{"formula": "tetragonal LaCuOSe", "sg": "P4/nmm, #129", "experimental value": "a = 4.067, c = 8.801 Å", "xc": "GGA-PBE", "c-axis length [Å]": 8.852}
{"formula": "hexagonal Zr5Pb3", "sg": "P6_3/mcm, #193", "experimental value": "a = 8.529, c = 5.864 Å (D8_8)", "xc": "GGA-PBE", "c-axis length [Å]": 5.875}
{"formula": "ScAg2", "sg": "I4/mmm", "experimental value": "a = 3.519, c = 8.992 Å (MoSi2 type)", "xc": "r²SCAN", "c-axis length [Å]": 8.925}
{"formula": "hexagonal La2O2S", "sg": "P-3m1, #164", "experimental value": "a = 4.052, c = 6.946 Å (hexagonal, powder, XRD Rietveld refinement)", "xc": "HSE", "c-axis length [Å]": 6.926}